Computed values

At the HSE06 level, Sr3Ga3Ge2SbO14 (space group P321) shows a theoretical minimum direct band gap of 5.16 eV and a theoretical band gap with SOC of 5.04 eV.
At the r2SCAN level, the (150) HfNiB₂ surface (space group Cmcm, no. 63) (without spin polarization) shows a workfunction of 4.30 eV.
At the r2SCAN level, Zr3WRe5 (space group Cmcm) shows a bulk modulus B of 260 GPa.
According to r2SCAN, the (221) nickel digermanide surface (space group Cmce, no. 64) (without spin polarization) has a surface energy of 0.89 J/m².
At the r2SCAN level, Zr₃O (space group C2/m, no. 12) shows a magnetic moment per atom of 0.00 μB per atom.
According to r2SCAN+U, BaSrCa₃V₃O₁₃ (space group P3̄, no. 147) has a crystal density of 3.80 g cm⁻³ and an energy above the convex hull of competing phases of 42 meV atom⁻¹.
At the r2SCAN level, the (001) MgRuRhIrGeSi surface (space group Pnma, no. 62) shows a surface energy of 0.86 J/m².
According to r2SCAN+U+rVV10, MgNiO3 (space group P-31c) has a V/N of 9.2 Å3/atom.
According to r2SCAN, the (011̄5) B₁₃C₂ surface (space group R3̄m, no. 166) has a surface energy of 2.75 J/m².
According to r2SCAN, NaCu3Hf2O6 (space group C2/m) (remark: no self-trapped carrier was found) has a STH binding energy of 0.00 eV.
At the r2SCAN level, LiCu₃Rh₆O₁₂ (space group P3̄1m, no. 162) shows an E_f of -0.91 eV/atom.
According to r2SCAN, MnAlB (space group Cmcm, no. 63) has a crystal density of 4.89 g cm⁻³, an energy above the convex hull of competing phases of 32 meV atom⁻¹, a cohesive energy per atom of 4.64 eV/atom and an electronic density of states at the Fermi level N(EF) of 0.26 per eV per atom.
At the r2SCAN level, calcite-type iron(III) borate shows a V/N of 8.9 Å3/atom. As measured, FeBO3 (R-3c) has a volume of 8.95 Å³/atom (diffraction).
At the r2SCAN level, NiRuP₂ (space group Pmn2₁, no. 31) shows a crystal density of 7.01 g cm⁻³, an energy above the convex hull of competing phases of 118 meV atom⁻¹, a cohesive energy per atom of 4.94 eV/atom and an electronic density of states at the Fermi level N(EF) of 0.54 per eV per atom.
According to r2SCAN, the (112̄) Sr₂ZnTaO₅F surface (space group Pc, no. 7) has a surface energy of 1.05 J/m².
According to r2SCAN, MnRhGe (space group Pnma, no. 62) has a V/N of 14.9 Å3/atom. As measured, MnRhGe (Ima2) has a volume of 14.71 Å³/atom (diffraction).
According to vdW-DF-cx, W₂Si (space group P4/nmm, no. 129) has an E_f of -0.18 eV/atom.
According to HSE06, Sr4Co3O10 (space group P21/c) has a theoretical energy band gap of 2.50 eV.
According to r2SCAN, Ti6C2O (space group P42/mnm) has a bulk modulus B of 196 GPa.
At the r2SCAN level, Bi₁₆GeSi₁₁O₄₇(O₂) (space group P1, no. 1) shows a STH binding energy of 1.49 eV and a depth of the in-gap state of the self-trapped hole of 3.05 eV.
At the r2SCAN level, the (112̄0) B₈O surface (space group R3m, no. 160) shows an ionization potential of 4.77 eV.
At the r2SCAN level, Ba₇Co₂Ta₃Nb₂O₂₁ (space group R3̄m, no. 166) shows a V/N of 13.8 Å3/atom.
According to r2SCAN+rVV10, HgCdP₄ (space group Pc, no. 7) has a crystal density of 5.26 g cm⁻³, an energy above the convex hull of competing phases of 39 meV atom⁻¹ and a cohesive energy per atom of 2.78 eV/atom.
According to r2SCAN, natisite-type Na₂TiGeO₅ has a crystal density of 3.61 g cm⁻³, an energy above the convex hull of competing phases of -12 meV atom⁻¹ and a cohesive energy per atom of 5.21 eV/atom. Experiment gives Na2TiGeO5 (P4/nmm) a density of 3.56 g/cm³ (single crystal, X-ray density, X-ray diffraction).